LuCaNaF6 in Imm2 by DFT-r2SCAN => bulk elastic modulus 81 GPa
Ag3Pd2Y3 in P-62m by r²SCAN+rVV10 => bulk elastic modulus 86 GPa
Ba3PdSb2 in Pnma by r²SCAN+rVV10 => bulk elastic modulus 33 GPa
ZrHf36Si17C18 in P-6m2 by DFT-r2SCAN => bulk elastic modulus 166 GPa
BiGa8V7O24 in P-3m1 by r²SCAN+U => bulk elastic modulus 210 GPa
KP3O8 in P-3 by DFT-r2SCAN => bulk elastic modulus 46 GPa
InPd5Y12 in Immm by DFT-r2SCAN => bulk elastic modulus 62 GPa
Sn2NiSc3 in Pnma by DFT-r2SCAN => bulk elastic modulus 81 GPa
Mo8TiSc7Ba16O48 in Fmm2 by r²SCAN+U => bulk elastic modulus 155 GPa
Mn2VGe in F-43m by DFT-r2SCAN => bulk elastic modulus 104 GPa
V4BC2 in Cmcm by DFT-r2SCAN => bulk elastic modulus 274 GPa
ZnNdCsTe3 in Cmcm by r²SCAN+rVV10 => bulk elastic modulus 21 GPa
Cd3Te2Se in Cc by r²SCAN+rVV10 => bulk elastic modulus 46 GPa
BaCa(CO3)2 in P321 by r²SCAN+rVV10 => bulk elastic modulus 69 GPa; vs expt.: bulk modulus 60 GPa (alstonite, earlier experiment)
β-UNiO4 by r²SCAN+U+rVV10 => bulk elastic modulus 135 GPa
TlAl7Te16O44 in P1 by DFT-r2SCAN => bulk elastic modulus 59 GPa